First-principles data

## GaLaF₆ (space group Fm3̄m)
BEEF-vdW results
remark: doubtful
reciprocal of the direction-averaged inverse hole effective mass: 5.701 m₀

## zincblende cadmium sulfide (space group F4̄3m)
DFT (r2SCAN) results
cell volume per atom: 25.4 Å3/atom
observed: volume 24.81 Å³/atom (diffraction)

## Ga₂Li₂Se₃Te (space group C2)
DFT (r2SCAN) results
frequency of the lowest Γ-point optical mode (negative values denote imaginary frequencies): 67.51 cm⁻¹

## Mg2Mn2SeTe3 (space group P-4m2)
PET-OMat-S (machine-learned potential) results
remark: not the ground state
cell volume per atom: 31.6 Å3/atom

## CrRb₂H₅ (space group P4/mmm)
optPBE-vdW results
remark: not the ground state
largest on-site spin moment: 2.892 μ_B

## antifluorite magnesium silicide, +2% uniaxial strain along [111], other dimensions held
hybrid DFT (HSE06) results
computed lowest direct band-gap energy E_dir: 2.339 eV
ΔE vs. the undeformed cell: 3.127 meV atom⁻¹
uniaxial stress (tension positive): 2.322 GPa
observed: unstrained Mg2Si (Fm-3m): smallest direct gap 2.17 eV

## ZrAg₂P₂ (space group P3̄m1)
DFT (PBEsol) results
cell volume per atom: 17.7 Å3/atom

## Pb₃Sn₅O₁₂ (space group P1)
DFT-LDA results
remark: doubtful: it includes the strain energy of another functional's geometry
formation energy from the elements: -1.53 eV/atom